DFT results

HfVN2 (R3m)
functional: r2SCAN
density of electronic states g(E) within roughly 0.2 eV on either side of the Fermi level: 0.355 states/eV per atom
average Fermi velocity: 3.050 10⁵ m/s
electron spin polarization in an energy window around EF: 43.09 %
directionally averaged bare plasma frequency: 3.002 eV
Drude ħω_p (ab-plane component): 3.206 eV
free-carrier plasma energy in the c direction: 2.546 eV

ordered Cs0.5K0.5I (P4/mmm, #123)
functional: PBEsol
polycrystalline transverse sound velocity: 1.186 km/s
Debye temperature from elastic wave velocities: 106.7 K

α-CuGaO2
functional: vdW-DF-cx
calculated direct band gap: 1.521 eV
experiment: CuGaO2 (Pna21): band gap 1.47 eV (powder, diffuse reflectance absorption edge)

GaBP2 (P-4m2, #115)
functional: PET-OMat-S (machine-learned potential)
remark: doubtful: the cell and its end members may not have kept one structure
ΔE_mix vs. F-43m BP and F-43m GaP: 227.3 meV atom⁻¹

AlBP2 (R3m, #160), (11-20) biaxial strain, ε = -0.5%
functional: PBE
E_strained − E_unstrained: 0.634 meV atom⁻¹
⟨σ∥⟩ (tension positive): -1.270 GPa

Ti (P6/mmm, #191)
functional: r2SCAN
phonon-limited basal-plane resistivity at 300 K: 58.00 μΩ·cm
phonon-limited resistivity along the c axis at 300 K: 54.88 μΩ·cm
electron-phonon coupling parameter: 0.369
electronic mean free path ℓ at 300 K: 3.791 nm
experiment: Ti (P63/mmc): resistivity 45.35 μΩ cm (single crystal, in the basal plane, 273 K); Ti (hcp, P63/mmc): electron–phonon coupling constant 0.38; Ti (hexagonal, P63/mmc): resistivity 48 μΩ cm (single crystal, along c, 298 K)

gamma-TiAl (P4/mmm)
functional: PBE
average volume per atom: 16 Å^3/atom

ordered AlP0.25As0.75 (I-42m, #121)
functional: PBEsol
E_f: -0.5 eV per atom

NiAs-type ZrTe (P63/mmc, #194)
functional: PBE
average volume per atom: 24 Å^3/atom
experiment: volume 22.75 Å³/atom (diffraction)

rutile IrO2
functional: PET-MAD-S 1.6 (machine-learned potential)
average volume per atom: 11 Å^3/atom
experiment: volume 10.68 Å³/atom (diffraction)

ordered Hf0.5Ti0.5H2 (P4/mmm, #123)
functional: PBEsol
incompressibility: 152 GPa

Al2Ir (P4/mmm)
functional: LDA
average volume per atom: 16 Å^3/atom

K2HI (P4/mmm, #123)
functional: PBEsol
remark: doubtful: the cell and its end members may not have kept one structure
ΔE_mix vs. Fm-3m KI and Fm-3m KH: 124.7 meV atom⁻¹

Hf4SiGe3S4 (I-42m, #121)
functional: PET-OMAD-S (machine-learned potential)
incompressibility: 132 GPa

zinc-blende ZnS (F-43m)
functional: PBE
remark: without LO-TO splitting
highest-frequency Γ mode without LO–TO splitting: 263 cm^-1
experiment: highest zone-centre phonon 277 cm⁻¹ (Raman scattering at room temperature)

ZrSiC2 (P3m1, #156), (0001) biaxial strain, ε = -4.5%
functional: MACE-MPA-0 (machine-learned potential)
average volume per atom: 13 Å^3/atom

L10 PdPt
functional: rSCAN
remark: doubtful: it includes the strain energy of another functional's geometry
mixing energy relative to Pd and Pt in the Fm-3m structure: -35.94 meV atom⁻¹

ScRu (Pm-3m, #221), constrained to the TiRu lattice
functional: r2SCAN
elastic stiffness c44: 68.99 GPa
directionally averaged bare plasma frequency: 8.268 eV
product of resistivity and electron mean free path, averaged over directions: 6.207 10⁻¹⁶ Ω m²
Poisson's ratio (Voigt–Reuss–Hill average): 0.346
isotropic aggregate VP: 6.478 km/s
polycrystalline transverse sound velocity: 3.142 km/s

YPd2Sn (Fm-3m, #225)
functional: LDA
E_f: -0.9 eV per atom

HfNbCN (P3m1)
functional: PBE
density of electronic states g(E) within roughly 0.2 eV on either side of the Fermi level: 0.175 states/eV per atom
average Fermi velocity: 4.658 10⁵ m/s

AlB2-type YB2, (0001) biaxial strain, ε = -1.2%
functional: WC
density of electronic states g(E) within roughly 0.2 eV on either side of the Fermi level: 0.331 states/eV per atom
average Fermi velocity: 6.098 10⁵ m/s
E_strained − E_unstrained: 4.422 meV atom⁻¹
⟨σ∥⟩ (tension positive): -4.900 GPa

L11 PtCu, uniaxial strain ∥ [0001]: +1.5%
functional: EAM (force field)
average volume per atom: 13 Å^3/atom

ordered Si0.5Sn0.5 (P-6m2, #187), +2.25% biaxial strain in (0001), no Poisson relaxation
functional: HSE06
remark: doubtful: the step to a band edge, which was taken from another method's bands, may not hold here
calculated direct band gap: 0.418 eV

Hf (Fm-3m, #225)
functional: WC
density of electronic states g(E) within roughly 0.2 eV on either side of the Fermi level: 1.410 states/eV per atom
average Fermi velocity: 4.895 10⁵ m/s
directionally averaged bare plasma frequency: 6.718 eV
product of resistivity and electron mean free path, averaged over directions: 5.804 10⁻¹⁶ Ω m²